Simulation summary

compound; space group; case; functional; result; experiment
SnS; P213; -; r2SCAN+rVV10; "density 4.72 g/cm³; energy above competing phases 52 meV/atom; cohesive energy 3.74 eV/atom"; "SnS (Pnma): cohesive energy = 682 kJ/mol (heats of formation); SnS (orthorhombic, Pnma): density = 5.22 g/cm³ (298 K)"
tetragonal YSbTe4; #99; -; optB86b-vdW; formation energy -0.6 eV/atom; -
Bi2Ge3Te6; R-3m; -; r2SCAN+rVV10; volume 30 Å³/atom; Bi2Ge3Te6 (R3m): volume = 28.37 Å³/atom (diffraction)
rhombohedral Ge2SbTe4; #166; -; rev-vdW-DF2; net magnetic moment 0.0 μB/atom; -
tetragonal HgOs5Ti4Hf2; #123; -; DFT-r2SCAN; resistivity at 300 K of a square wire 8 nm wide in r2SCAN 40.1 μΩ cm; -
Li2ZnAl2(CN2)5; C2221; -; B3LYP; "electronic permittivity 3.54; lowest optical vibration at Γ 64 cm⁻¹; highest vibration at Γ, with the longitudinal shift 2306 cm⁻¹"; -
Ca5Bi3Ti3Ta5O28; P1; -; DFT-HSE06; "computed least direct gap 3.39 eV; computed band gap with spin-orbit coupling 3.14 eV"; -
tetragonal Bi3BaO4SeI; #129; -; DFT-r2SCAN; computed least direct gap 0.89 eV; -
KSb; Pnma; -; DFT-r2SCAN; bulk modulus 16 GPa; -
orthorhombic lanthanum orthotantalate (LaTaO4); #36; -; DFT-r2SCAN; net magnetic moment 0.0 μB/atom; -
tetragonal MnBa2O4; #139; -; r2SCAN+U; formation energy -2.6 eV/atom; -
rhombohedral CaTlF3; #161; -; DFT-r2SCAN; volume 17 Å³/atom; -
hexagonal delafossite copper scandium oxide; -; -; r2SCAN, at 300 K with vibrations; volume at 300 K with vibrations by r2SCAN 12.81 Å³ per atom; volume = 12.79 Å³/atom (300 K, diffraction)
orthorhombic TmAsS; #62; -; r2SCAN+rVV10; volume 20 Å³/atom; -
tetragonal B2AsP; #115; -; DFT-HSE06; computed band gap 1.8 eV; -
rhombohedral Sc3Y2Se5; #166; -; isotropic Eliashberg theory in r2SCAN; superconducting temperature by isotropic Eliashberg theory 1.3 K; -
hexagonal BeOs4B7; #186; no spin; DFT-r2SCAN; volume 9 Å³/atom; -
ZnBeO2; I-42d; temperature: 300, mass of: Zn, mass: 9.0; Boltzmann equation in r2SCAN, with Zn's mass set to 9; "share of the lattice thermal conductivity that is tunnelling between modes at 300 K by the Boltzmann equation in r2SCAN, with one element's mass changed 0.66 %; share of the heat-carrying phonons' scattering that is by four-phonon collisions at 300 K by the Boltzmann equation in r2SCAN, with one element's mass changed 4.0 %; free path beyond which half of the heat is carried at 300 K by the Boltzmann equation in r2SCAN, with one element's mass changed 87.4 nm; lattice thermal conductivity along a at 300 K by the Boltzmann equation in r2SCAN, with one element's mass changed 80.31 W/(m K); lattice thermal conductivity along b at 300 K by the Boltzmann equation in r2SCAN, with one element's mass changed 80.31 W/(m K); lattice thermal conductivity along c at 300 K by the Boltzmann equation in r2SCAN, with one element's mass changed 71.12 W/(m K)"; -
cubic TiHf3O8; #215; -; DFT-PBEsol; formation energy -3.4 eV/atom; -
Zr3Nb2Ir3; P63/mcm; -; DFT-r2SCAN; "density 11.67 g/cm³; energy above competing phases -1 meV/atom; cohesive energy 7.18 eV/atom; states at Fermi level 0.85 per eV per atom"; -
tetragonal PdNiNa4C12; #123; -; DFT-HSE06; "electronic permittivity 3.99; lowest optical vibration at Γ 63 cm⁻¹; highest vibration at Γ, with the longitudinal shift 2193 cm⁻¹"; -
trigonal Ni8Mg9O18; #150; -; r2SCAN+U; "shear modulus 111 GPa; Young's modulus 276 GPa"; -
trigonal ScTl2Li2CsF8; #164; -; DFT-r2SCAN; "density 5.39 g/cm³; energy above competing phases 39 meV/atom; cohesive energy 4.45 eV/atom"; -
orthorhombic Ir4VNb2TaGe4; #25; element: Ir; DFT-r2SCAN; range of the isomer shifts of ¹⁹³Ir's sites 0.05 mm/s; -